First-principles data

Q: What does r2SCAN meta-GGA give for HoRh2P2 (P4/nmm)?
A: The bulk modulus K is 179 GPa.

Q: What does r²SCAN+rVV10 give for rock-salt YS (Fm-3m)?
A: The bulk modulus K is 103 GPa.
Experiment gives it a bulk modulus of 96.95 GPa (single crystal, from ultrasonic single-crystal elastic constants).

Q: What does r2SCAN meta-GGA give for Ti2ZnN (Cmcm)?
A: The bulk modulus K is 164 GPa.

Q: What does DFT-LDA give for Nb4H3Se2S6 (P63/mmc)?
A: The bulk modulus K is 63 GPa.

Task: estimate the r2SCAN meta-GGA result for CuV2O6 (P-1).
Answer: bulk modulus K 42 GPa

Q: What does r2SCAN meta-GGA give for Fe5Co4Ge (R-3m)?
A: The bulk modulus K is 207 GPa.

Q: What does r²SCAN+U give for Mn5Fe4O12 (P-1)?
A: The bulk modulus K is 167 GPa.

Q: What does r²SCAN+U give for Mn(BF4)F (C2/c)?
A: The bulk modulus K is 25 GPa.

Task: estimate the r2SCAN meta-GGA result for ZrSi2 (Cmcm).
Answer: bulk modulus K 130 GPa

Task: estimate the r2SCAN meta-GGA result for Hf2BN (Cmcm).
Answer: bulk modulus K 231 GPa

Q: What does r²SCAN+rVV10 give for Li5InS4 (P21/m)?
A: The bulk modulus K is 38 GPa.

Q: What does r2SCAN meta-GGA give for TiNb4Mo3 (Pmmm)?
A: The bulk modulus K is 200 GPa.